When CaCu5 (P6/mmm) (lattice fixed to that of CaPd5) is calculated with GGA-PBEsol, the resistivity at 300 K is 10.5 μΩ cm.

We ran r²SCAN on B2 MgY (Pm-3m) and found that its resistivity at 300 K is 31.5 μΩ cm.

We ran GGA-PBEsol on famatinite (Cu3SbS4) (+2.25% shear deformation between [110] and [001]) (remark: doubtful) and found that its resistivity at 300 K is 79.5 μΩ cm.

We ran GGA-PBEsol on YTiGe (P4/nmm) and found that its resistivity at 300 K is 59.6 μΩ cm.

When Ti2Ag (I4/mmm) (+3% equibiaxial strain in (001)) is calculated with GGA-PBEsol, the resistivity at 300 K is 20.0 μΩ cm.

When ZrHfCN (P4/mmm) is calculated with GGA-PBEsol, the resistivity at 300 K is 12.4 μΩ cm.

Measurements on unstrained RuO2 (P42/mnm) find a resistivity of 35.2 μΩ cm (295 K). When RuO2 (ruthenium dioxide) (P42/mnm) (+1% equibiaxial strain in (001)) is calculated with GGA-PBEsol (remark: doubtful), the resistivity at 300 K is 52.3 μΩ cm.

When Zr4CN3 (P4/mmm) (lattice fixed to that of Ti4CN3) is calculated with GGA-PBEsol, the resistivity at 300 K is 6.5 μΩ cm.

In the lab, unstrained TiC (cubic, Fm-3m) shows a resistivity of 52.5 μΩ cm. We ran r²SCAN on cubic titanium carbide (uniaxial strain ∥ [111]: -1%) and found that its resistivity at 300 K is 11.6 μΩ cm.

Measurements on unstrained Ta0.5Nb0.5 (alloy, Im-3m) find a resistivity of 16.66 μΩ cm (300 K, drawn wire). We ran GGA-PBEsol on ordered Ta0.5Nb0.5 (P4/nmm) (lattice fixed to that of TaMo) and found that its resistivity at 300 K is 13.4 μΩ cm.

When W2Nb (I4/mmm) is calculated with GGA-PBEsol, the resistivity at 300 K is 3.4 μΩ cm.

Experimentally, unstrained LiAl (Fd-3m) has a resistivity of 27 μΩ cm (295 K). When beta-LiAl (Fd-3m) (-2% uniaxial strain along [110]) is calculated with r²SCAN (remark: doubtful: the k-mesh, or the interpolation on it, may be too coarse), the resistivity at 300 K is 36.2 μΩ cm.

Experiment gives unstrained Y2C (R-3m) a resistivity of 217 μΩ cm (polycrystal, 300 K). We ran GGA-PBEsol on Y2C (diyttrium carbide) (R-3m) (uniaxial strain ∥ [0001]: +3%) and found that its resistivity at 300 K is 42.3 μΩ cm.

Experimentally, unstrained Pd (fcc, Fm-3m) has a resistivity of 10.5 μΩ cm (295 K). When face-centered cubic palladium (-3% biaxial (001) strain at constant perpendicular cell length) is calculated with r²SCAN, the resistivity at 300 K is 7.5 μΩ cm.

In experiments on Au (Fm-3m), the resistivity is 2.4 μΩ cm (300 K). We ran GGA-PBEsol on Au (gold) (Fm-3m) and found that its resistivity at 300 K is 2.4 μΩ cm.

We ran GGA-PBEsol on MgCu2-type ZrW2 (+0.5% equibiaxial strain in (110)) and found that its resistivity at 300 K is 11.7 μΩ cm.

When Pt2Si (I4/mmm) is measured, the resistivity is 35.2 μΩ cm (film, 295 K, four-point probe). We ran r²SCAN on Pt2Si (diplatinum silicide) (I4/mmm) and found that its resistivity at 300 K is 4.2 μΩ cm.

When RbO2 (rubidium superoxide) (I4/mmm) is calculated with GGA-PBEsol (remark: doubtful), the resistivity at 300 K is 72.7 μΩ cm.

When TiWN2 (P-6m2) is calculated with r²SCAN (remark: doubtful), the resistivity at 300 K is 30.2 μΩ cm.

In the lab, unstrained CoAl (Pm-3m) shows a resistivity of 16.6 μΩ cm. When beta-cobalt aluminide (uniaxial strain ∥ [001]: -1%) is calculated with GGA-PBEsol, the resistivity at 300 K is 3.8 μΩ cm.

As measured, unstrained NbN (cubic, Fm-3m) has a resistivity of 58 μΩ cm. We ran GGA-PBEsol on anti-NiAs-type niobium nitride (-2.4% equibiaxial strain in (0001)) and found that its resistivity at 300 K is 14.9 μΩ cm.

When Zr (P63/mmc) is measured, the resistivity is 41 μΩ cm (293 K, soft). We ran GGA-PBEsol on α-Zr (P63/mmc) and found that its resistivity at 300 K is 50.2 μΩ cm.

Experiment gives Hf (hcp, P63/mmc) a resistivity of 35.1 μΩ cm (298 K). When omega-phase hafnium is calculated with GGA-PBEsol, the resistivity at 300 K is 32.3 μΩ cm.

When sudburyite (palladium antimonide) (P63/mmc) is calculated with r²SCAN, the resistivity at 300 K is 14.6 μΩ cm.